Simulation summary

Task: estimate the GGA-PBEsol result for Hf$_3$TaN (space group Pm-3m).
Answer: V/N 17.1 Å³ per atom

Task: estimate the r²SCAN result for Fr$_2$Ga$_2$Sb$_2$O (space group C2/m).
Answer: V/N 32.1 Å³ per atom

Q: What does BLYP give for La$_2$PtAuZn$_4$ (space group Amm2)?
A: The V/N is 22.2 Å³ per atom.

Task: estimate the HSE result for WSi (space group P4/nmm) (uniaxially strained by -1% along [100]).
Answer: V/N 13.9 Å³ per atom

Q: What does MACE-MPA-0 (machine-learned potential) give for Cs4AuHCl2 (space group P2/m)?
A: The V/N is 42.7 Å³ per atom.

Task: estimate the LDA result for InAu$_2$Sb (space group R-3m) (uniaxially strained by +1.6% along [1-100]) (remark: doubtful: it relaxed to a cell whose proportions differ from the given one's by over 8%).
Answer: V/N 21.5 Å³ per atom

Q: What does AM05 give for Sc2SbS (space group C2/m)?
A: The V/N is 20.6 Å³ per atom.

Q: What does r²SCAN give for MgAlSiN$_3$ (space group P2$_1$)?
A: The V/N is 10.5 Å³ per atom.

Task: estimate the PET-OMAD-S (machine-learned potential) result for Pb$_8$Si$_7$C (space group R3m).
Answer: V/N 27.9 Å³ per atom

Task: estimate the r²SCAN+D3(BJ) result for 1T-TaSe$_2$ (space group P-3m1).
Answer: V/N 22.0 Å³ per atom
In experiments on TaSe2 (P63/mmc), the volume is 21.75 Å³/atom (diffraction).

Q: What does PET-OMAD-S (machine-learned potential) give for Ga$_2$AlAsSe$_3$ (space group Cm)?
A: The V/N is 24.1 Å³ per atom.

Task: estimate the GGA-PBEsol result for NaLaGeO$_4$ (space group P4/nmm).
Answer: V/N 12.6 Å³ per atom

Q: What does WC give for Ag$_2$PbBr$_4$ (space group C2/m)?
A: The V/N is 30.0 Å³ per atom.

Task: estimate the PET-OMat-S (machine-learned potential) result for Ru2Rh (space group C2/c).
Answer: V/N 13.8 Å³ per atom

Task: estimate the r²SCAN result for Rh$_2$In$_3$ (space group P-3m1).
Answer: V/N 19.2 Å³ per atom

Task: estimate the MACE-MPA-0 (machine-learned potential) result for ordered ZnW$_{0.5}$Mo$_{0.5}$N$_2$ (space group P-6m2).
Answer: V/N 10.2 Å³ per atom

Q: What does vdW-DF3-opt2 give for CsAg$_2$F$_3$ (space group Immm)?
A: The V/N is 19.0 Å³ per atom.

Q: What does optB88-vdW give for ordered CrSn$_{0.5}$Ge$_{1.5}$ (space group Amm2)?
A: The V/N is 15.7 Å³ per atom.

Task: estimate the PET-OMat-S (machine-learned potential) result for Ti$_2$MoNi (space group Cmmm).
Answer: V/N 14.7 Å³ per atom

Task: estimate the MACE-MPA-0 (machine-learned potential) result for Cs2HgTe2 (space group I4/mmm) (remark: doubtful: it relaxed to a cell whose proportions differ from the given one's by over 8%).
Answer: V/N 61.1 Å³ per atom

Q: What does MACE-MPA-0 (machine-learned potential) give for ordered PbSe$_{0.6}$Te$_{0.4}$ (space group Immm) (4 GPa)?
A: The V/N is 29.8 Å³ per atom.

Task: estimate the GFN1-xTB (tight binding) result for ordered Sn$_{0.25}$Si$_{0.75}$ (space group R3m) ((0001) plane strained biaxially by +1.6%).
Answer: V/N 24.7 Å³ per atom

Task: estimate the GGA-PBEsol result for In5P3As2 (space group C2).
Answer: V/N 26.5 Å³ per atom

Q: What does PET-MAD-S 1.6 (machine-learned potential) give for Hf$_2$NbN$_2$ (space group R-3m)?
A: The V/N is 13.5 Å³ per atom.